Computed values

monoclinic zirconium germanate (P2/c, monoclinic) by PBEsol -> crystal density 5.122 g/cm³, average nearest-neighbor distance ⟨d_NN⟩ 1.916 angstrom, cell length a 5.436 angstrom, lattice parameter b 5.464 angstrom, c-axis length 5.645 angstrom, angle between the a and c axes of the conventional cell 118.2 deg
normal spinel magnesium orthotitanate by PBE -> crystal density 3.520 g/cm³, average nearest-neighbor distance ⟨d_NN⟩ 1.924 angstrom, cell length a 8.461 angstrom, average of the 4 shortest interatomic distances from the Ti site 1.852 angstrom [measured: density 3.52 g/cm³ (293 K), a = 8.446 Å (cubic inverse spinel, powder, 300 K, synchrotron X-ray diffraction)]
trigonal InBN2 (P3m1, trigonal) by PBE -> crystal density 5.941 g/cm³, average nearest-neighbor distance ⟨d_NN⟩ 1.754 angstrom, cell length a 3.076 angstrom, c-axis length 20.96 angstrom, average of the 4 shortest interatomic distances from the B site 1.766 angstrom
Pr2PdO4 (I4/mmm) by PBEsol (remark: doubtful: the cells may be in different spin or electronic states, so their differences needn't come from the stated change) -> crystal density 8.190 g/cm³, average nearest-neighbor distance ⟨d_NN⟩ 2.179 angstrom, cell length a 3.985 angstrom, c-axis length 11.54 angstrom, average of the 4 shortest interatomic distances from the Pd site 1.993 angstrom
calcium chromite spinel, spins alternating (001) planes by PBEsol -> crystal density 4.537 g/cm³, average nearest-neighbor distance ⟨d_NN⟩ 2.008 angstrom [measured: CaCr2O4 (phase not stated): density 4.8 g/cm³ (pycnometry)]
HfZrSnTe6 (P3m1) by r2SCAN+D3(BJ) -> crystal density 6.748 g/cm³, average nearest-neighbor distance ⟨d_NN⟩ 2.908 angstrom, cell length a 4.021 angstrom, c-axis length 20.28 angstrom, average of the 3 shortest interatomic distances from the Te site 2.908 angstrom
trigonal NbBi2Te3 (P-3m1, trigonal) by PBEsol -> crystal density 8.782 g/cm³, average nearest-neighbor distance ⟨d_NN⟩ 3.068 angstrom, cell length a 4.786 angstrom, c-axis length 8.519 angstrom, average of the 6 shortest interatomic distances from the Nb site 2.907 angstrom
CuPt-ordered Ga2AsSb (R3m) by PBEsol -> crystal density 5.452 g/cm³, average nearest-neighbor distance ⟨d_NN⟩ 2.503 angstrom, cell length a 4.166 angstrom, average of the 4 shortest interatomic distances from the Ga site 2.554 angstrom
rhombohedral InNi2Ti2P (R3m, rhombohedral) by PBE -> crystal density 6.311 g/cm³, average nearest-neighbor distance ⟨d_NN⟩ 2.383 angstrom, cell length a 4.028 angstrom, c-axis length 20.16 angstrom, average of the 10 shortest interatomic distances from the In site 2.776 angstrom
SnCdO2 (Cm) by rev-vdW-DF2 -> crystal density 6.755 g/cm³, average nearest-neighbor distance ⟨d_NN⟩ 2.188 angstrom, cell length a 5.271 angstrom, lattice parameter b 4.755 angstrom, c-axis length 10.35 angstrom, angle between the a and c axes of the conventional cell 94.50 deg
triclinic NbZrSi2O8 (P1, triclinic) by PBE -> crystal density 2.195 g/cm³, average nearest-neighbor distance ⟨d_NN⟩ 1.700 angstrom, cell length a 5.844 angstrom, lattice parameter b 5.844 angstrom, c-axis length 9.411 angstrom, average of the 4 shortest interatomic distances from the Nb site 1.911 angstrom
MgCu2-type Fe2Zr, -2.25% uniaxial strain along [110] by PBEsol -> crystal density 8.155 g/cm³, average nearest-neighbor distance ⟨d_NN⟩ 2.560 angstrom, smallest first-neighbour distance of zirconium 2.831 angstrom, maximum first-shell bond length around zirconium 3.012 angstrom, ⟨ε_⊥⟩ 0.685 % [measured: unstrained Fe2Zr (C15 Laves, Fd-3m): density 7614 kg/m³ (polycrystal, theoretical density from lattice constant, XRD)]
tetragonal TiZrMg2O6 (P4mm, tetragonal) by PBEsol -> crystal density 3.589 g/cm³, average nearest-neighbor distance ⟨d_NN⟩ 1.918 angstrom, cell length a 5.362 angstrom, c-axis length 4.566 angstrom, average of the 12 shortest interatomic distances from the Mg site 2.704 angstrom
rhombohedral perovskite AlBiO3 by PBE -> crystal density 8.255 g/cm³, average nearest-neighbor distance ⟨d_NN⟩ 1.984 angstrom, cell length a 5.421 angstrom, c-axis length 13.46 angstrom, average of the 6 shortest interatomic distances from the Al site 1.947 angstrom [measured: density 8.201 g/cm³ (perovskite, from unit-cell volume), a = 5.375, c = 13.393 Å (trigonal)]
orthorhombic AlScN2 (Pmmn, orthorhombic) by PBE -> crystal density 4.129 g/cm³, average nearest-neighbor distance ⟨d_NN⟩ 2.089 angstrom, cell length a 3.025 angstrom, lattice parameter b 4.401 angstrom, c-axis length 6.038 angstrom, average of the 6 shortest interatomic distances from the Al site 2.112 angstrom
trigonal PtSiCSn (P3m1, trigonal) by rVV10 -> crystal density 8.779 g/cm³, average nearest-neighbor distance ⟨d_NN⟩ 2.189 angstrom, cell length a 3.296 angstrom, c-axis length 21.35 angstrom, mean distance between the Pt site and its first-shell neighbors 2.820 angstrom